First-principles data

- LiTa2O5 [Pmmn]: DFT-LDA average DOS within approximately ±0.4 eV of the Fermi level 0.129 states/eV per atom
- Cs3Cu8Se6 [#12], biaxially strained by +1% in the (001) plane, cell otherwise fixed: vdW-DF-cx (remark: doubtful) average DOS within approximately ±0.4 eV of the Fermi level 0.241 states/eV per atom
- Mo2CoNiSi8 [#10], pressure: 12 GPa: AM05 average DOS within approximately ±0.4 eV of the Fermi level 0.300 states/eV per atom
- Nb4VSe8 [P63/mmc], at 4 GPa: DFT (PBEsol) average DOS within approximately ±0.4 eV of the Fermi level 0.392 states/eV per atom, spin polarization near the Fermi level 34.57 %, maximum spin magnetic moment on a single atom 1.410 Bohr magnetons
- Cu6SeS5 [#156]: r2SCAN+SOC average DOS within approximately ±0.4 eV of the Fermi level 0.326 states/eV per atom
- α-zirconium monosilicide [#62]: DFT (PBE) average DOS within approximately ±0.4 eV of the Fermi level 0.311 states/eV per atom
- potassium cobalt fluoride [#123]: DFT (PBEsol) average DOS within approximately ±0.4 eV of the Fermi level 0.692 states/eV per atom, maximum spin magnetic moment on a single atom 2.633 Bohr magnetons [measured: ordered moment = 3.33 μB (powder, for Co, neutron diffraction)]
- rubidium graphite [#70], uniaxial [010] strain of -1.2%: revPBE+D3(BJ) (remark: doubtful) average DOS within approximately ±0.4 eV of the Fermi level 0.183 states/eV per atom
- TaMo3As4 [#36], +2.25% [001]/[010] shear strain: SCAN average DOS within approximately ±0.4 eV of the Fermi level 0.538 states/eV per atom
- Fe4SnGe7 [#38]: DFT-LDA average DOS within approximately ±0.4 eV of the Fermi level 0.550 states/eV per atom, spin polarization near the Fermi level -28.22 %, maximum spin magnetic moment on a single atom 1.459 Bohr magnetons
- Sn2CGe [#8]: DFT (PBEsol) average DOS within approximately ±0.4 eV of the Fermi level 0.194 states/eV per atom
- VAsH [Cmmm]: DFT (PBEsol) (remark: not the ground state) average DOS within approximately ±0.4 eV of the Fermi level 0.658 states/eV per atom
- Si7C9 [#25], pressure: 1.5 GPa: r2SCAN+rVV10 average DOS within approximately ±0.4 eV of the Fermi level 0.049 states/eV per atom
- B2 MnZn, biaxially strained by +1.6% in the (001) plane, cell otherwise fixed: PW91 average DOS within approximately ±0.4 eV of the Fermi level 0.612 states/eV per atom, maximum spin magnetic moment on a single atom 3.431 Bohr magnetons [measured: unstrained Mn0.50Zn0.50 (alloy, β1, CsCl type, Pm-3m): ordered moment = 3.4 μB (for Mn, canted, total Mn moment, neutron diffraction)]
- Cu2NiO4 [#74], -1.5% biaxial strain parallel to (001): PW91 average DOS within approximately ±0.4 eV of the Fermi level 0.673 states/eV per atom, elastic strain energy 1.884 meV per atom, average in-plane stress (tensile positive) -1.986 GPa
- WMoP2I2 [#26], pressure: 2 GPa: r2SCAN+rVV10 average DOS within approximately ±0.4 eV of the Fermi level 0.546 states/eV per atom